Computed values

At the HSE level, Hf₃O₅ [C2/c, no. 15] (using the Ti₃O₅ cell parameters) (remark: doubtful: the average over energy may be far from the value at the Fermi level itself, and can even change the other way) shows a mean density of states in a window of roughly ±0.4 eV centred on E_F of 0.165 states/eV per atom. According to r²SCAN-L, CoPt₂Ni₃GeSi₅ [Pmm2, no. 25] has a mean density of states in a window of roughly ±0.4 eV centred on E_F of 0.293 states/eV per atom. According to rev-vdW-DF2, Ti₃VS₃Se₅ [P3m1, no. 156] (uniaxial [11̄00] strain of +3%, laterally clamped) has a mean density of states in a window of roughly ±0.4 eV centred on E_F of 0.529 states/eV per atom, a spin polarisation near the Fermi level of -8.82 %, a largest atomic spin magnetic moment of 0.732 μB, a ΔE vs. the undeformed cell of 7.167 meV atom⁻¹ and a uniaxial tensile stress (negative in compression) of 3.785 GPa. According to r²SCAN, Mn3Sn2 [Pnma] (+3.6% shear strain between [100] and [010]) has a mean density of states in a window of roughly ±0.4 eV centred on E_F of 0.598 states/eV per atom, a spin polarisation near the Fermi level of -44.09 % and a largest atomic spin magnetic moment of 3.809 μB. Measurements on unstrained Mn3Sn2 (Pnma) find an ordered moment of 2.3 μB (powder, for Mn, neutron diffraction at low temperature).